formula	symmetry	system	theory	remark	result	experiment
CoBaF4	Cmc2_1	(001) plane strained biaxially by +1%	r2SCAN meta-GGA	-	lattice parameter along the a axis 4.228 Å; b lattice parameter 14.58 Å; length of lattice vector c 5.818 Å; density 5.042 g/cm³; mean nearest-neighbor separation 2.119 Å; smallest first-neighbour distance of barium 2.628 Å	CoBaF4 (Cmc21): a = 4.217, b = 14.657, c = 5.866 Å (296 K, diffraction, on the paper's own axes); unstrained CoBaF4 (Cmc21): density 4.98 g/cm³ (single crystal)
Al2GaBAs4	P3m1	-	GGA-PBE	-	density 4.252 g/cm³; mean nearest-neighbor separation 2.336 Å; lattice parameter along the a axis 3.886 Å; length of lattice vector c 12.97 Å; mean first-shell distance at the As site 2.393 Å	-
AlSc3N	Pm-3m	-	revTPSS	doubtful: it includes the strain energy of another functional's geometry	formation energy from the elements -1.10 eV per atom	-
Co3Rh3W2	Amm2	-	GGA-PBE	-	calculated energy gap 0.00 eV	-